{"compound": "Ba₂In₂O₅", "space_group": "Ima2, #46", "method": "WC", "conduction-band effective mass [mₑ]": 0.24}
{"compound": "W₂Ga₃", "space_group": "P4/m, #83", "method": "DFT-PBEsol", "density [g/cm^3]": 12.74, "average distance from each atom to its closest neighbor [Å]": 2.555, "a-axis length [Å]": 6.465, "c lattice constant [Å]": 3.598, "W-site bond length averaged over the 12 nearest neighbours [Å]": 2.802}
{"compound": "LuSbO₄", "space_group": "P2₁2₁2, #18", "method": "WC", "remark": "doubtful: it includes the strain energy of another functional's geometry", "E_f [eV/atom]": -2.36}
{"compound": "C14 TaMn₂", "method": "DFT-PBEsol", "mean atomic volume [Å^3/atom]": 12.7, "expt.": "volume 13.26 Å³/atom (diffraction)"}
{"compound": "PtTe", "space_group": "R3̄m, #166", "method": "DFT-PBEsol", "mean density of states in a window of roughly ±0.2 eV centred on EF [states/eV per atom]": 0.472, "mean Fermi speed [10⁵ m/s]": 8.434}
{"compound": "GaAlN₂O₈", "space_group": "C2, #5", "system": "biaxially strained by -1.6% in the (001) plane", "method": "HSE06@PBE", "calculated bandgap energy [eV]": 6.28}
{"compound": "ordered Ta₀.₅Nb₀.₅C", "space_group": "P6̄m2, #187", "system": "+2% strain applied along the [112̄0] axis", "method": "DFT-PBE", "remark": "doubtful", "total energy per atom referenced to zero strain [meV/atom]": -0.264}
{"compound": "Sn₂AlTaO₆", "space_group": "P4/mmm, #123", "method": "PBE0@PBE", "calculated bandgap energy [eV]": 2.92}
{"compound": "TiSnTaS₆", "system": "two-dimensional crystal, strained +1.2% along both in-plane axes", "method": "DFT (r2SCAN)", "mean density of states in a window of roughly ±0.2 eV centred on EF [states/eV per atom]": 0.200, "total energy per atom referenced to zero strain [meV/atom]": 2.781, "mean in-plane stress (σxx + σyy)/2 (negative in compression) [N/m]": 1.056}
{"compound": "Fe₃PdNi₂", "space_group": "C2/m, #12", "system": "+2% biaxial (001) strain at constant perpendicular cell length", "method": "PET-OMat-S (machine-learned potential)", "total energy per atom referenced to zero strain [meV/atom]": 10.46, "mean in-plane normal stress in the tension-positive convention [GPa]": 6.624}
{"compound": "ordered In₀.₅Al₀.₅Sb", "space_group": "Cm, #8", "method": "DFT-PBE", "density [g/cm^3]": 6.197, "average distance from each atom to its closest neighbor [Å]": 2.856, "a-axis length [Å]": 6.423, "lattice parameter b [Å]": 5.737, "c lattice constant [Å]": 6.387, "angle β between the conventional lattice vectors a and c [°]": 118.7}
{"compound": "NaInS₂", "space_group": "Pna2₁, #33", "method": "DFT-PBEsol", "hole conductivity effective mass (directional harmonic mean) [mₑ]": 0.733, "arithmetic mean of the Voigt and Reuss shear moduli [GPa]": 9.66, "Young's modulus E in the Hill approximation [GPa]": 26.36, "Voigt-Reuss-Hill Poisson ratio ν_VRH": 0.365, "aggregate compressional wave velocity VP [km/s]": 3.799}
{"compound": "wurtzite SiC", "method": "WC", "mean atomic volume [Å^3/atom]": 10.4, "expt.": "volume 10.34 Å³/atom (diffraction)"}
{"compound": "Al3ScN4", "space_group": "P-43m", "system": "+1.6% uniaxial strain along [110]", "method": "DFT-PBE", "total energy per atom referenced to zero strain [meV/atom]": 1.927, "applied uniaxial stress (σ > 0 for tension) [GPa]": 3.343}
{"compound": "GaBN₂", "space_group": "P3m1, #156", "method": "SCAN", "hole conductivity effective mass (directional harmonic mean) [mₑ]": 0.664}
{"compound": "ordered CdS₀.₅Te₀.₅", "space_group": "P3m1, #156", "system": "under uniaxial strain of +1% in the [112̄0] direction, other dimensions fixed", "method": "Stillinger-Weber (force field)", "total energy per atom referenced to zero strain [meV/atom]": 0.726, "applied uniaxial stress (σ > 0 for tension) [GPa]": 0.805}
{"compound": "Pd4Ni3", "space_group": "R-3m", "system": "+1% biaxial strain in the (0001) plane", "method": "DFT-PBEsol", "mean atomic volume [Å^3/atom]": 13.2}
{"compound": "TaMo3S7Te", "space_group": "Cm", "system": "-1.5% biaxial strain in the (100) plane, other dimensions held", "method": "r2SCAN+D3(BJ)", "total energy per atom referenced to zero strain [meV/atom]": 7.514, "mean in-plane normal stress in the tension-positive convention [GPa]": -4.059}
{"compound": "IrRhCo₂", "space_group": "R3̄m, #166", "method": "DFT (r2SCAN)", "calculated bandgap energy [eV]": 0.00}
{"compound": "Zn₃S₂Se", "space_group": "P3m1, #156", "system": "biaxially strained by +1.2% in the (112̄0) plane", "method": "DFT-PBE", "remark": "without LO-TO splitting", "highest phonon wavenumber at q = 0 (without LO–TO splitting) [cm-1]": 309}
{"compound": "CdI₂", "space_group": "R3̄m, #166", "method": "optB88-vdW", "calculated direct band gap [eV]": 1.997, "expt.": "CdI2 (P63mc): smallest direct gap 3.8 eV (at an unstated temperature, by optical reflectivity, on a single crystal)"}
{"compound": "ordered Cd₀.₅Hg₀.₅S", "space_group": "P4̄m2, #115", "system": "shear strain of +2.25% between the [110] and [001] directions", "method": "DFT (r2SCAN)", "remark": "without LO-TO splitting", "highest phonon wavenumber at q = 0 (without LO–TO splitting) [cm-1]": 279}
{"compound": "CdZn₅O₆", "space_group": "Cm, #8", "system": "-4.5% biaxial (010) strain at constant perpendicular cell length", "method": "HSE06@PBE", "calculated direct band gap [eV]": 2.206}
{"compound": "ScTaO₄", "space_group": "P4̄m2, #115", "method": "DFT (r2SCAN)", "mean atomic volume [Å^3/atom]": 10.5}